DFT results

HgCdSBr in Cmmm by AM05 → mean atomic volume 27.6 Å^3/atom
bcc Ta by rVV10 → mean atomic volume 18.6 Å^3/atom [lab value: volume = 18.06 Å³/atom (diffraction)]
LaCuOSe in P4/nmm by rVV10 → mean atomic volume 18.8 Å^3/atom [lab value: volume = 18.19 Å³/atom (diffraction)]
Th₃Si₂ in P4/mbm by r2SCAN meta-GGA → mean atomic volume 25.8 Å^3/atom [lab value: volume = 25.50 Å³/atom (diffraction)]
Ta₅Ge₃ in I4/mcm by optB86b-vdW → mean atomic volume 16.5 Å^3/atom
Be3Mn4Si3O12S in P-43n by HSE06+D3 (remark: D3 may have made this false) → mean atomic volume 12.1 Å^3/atom [lab value: volume = 12.14 Å³/atom (diffraction)]
tetradymite-type Sb2Te2Se in R-3m by RPBE (remark: it relaxed far from the starting structure) → mean atomic volume 40.4 Å^3/atom [lab value: volume = 30.32 Å³/atom (302 K, diffraction)]
Rh in Fm-3m by LAK → mean atomic volume 14.5 Å^3/atom [lab value: volume = 13.75 Å³/atom (diffraction)]
RhSn₂ in I4/mcm by rev-vdW-DF2 → mean atomic volume 19.9 Å^3/atom [lab value: volume = 19.37 Å³/atom (diffraction)]
orthorhombic CaSiN₂ by GGA-PBE → mean atomic volume 12.3 Å^3/atom [lab value: volume = 12.11 Å³/atom (150 K, diffraction)]
hcp Mg by r2SCAN, at 300 K with vibrations → mean atomic volume 23.1 Å^3/atom [lab value: volume = 23.79 Å³/atom (diffraction)]
Cs₂Sb in Pnma by BLYP → mean atomic volume 56.4 Å^3/atom [lab value: volume = 46.27 Å³/atom (diffraction)]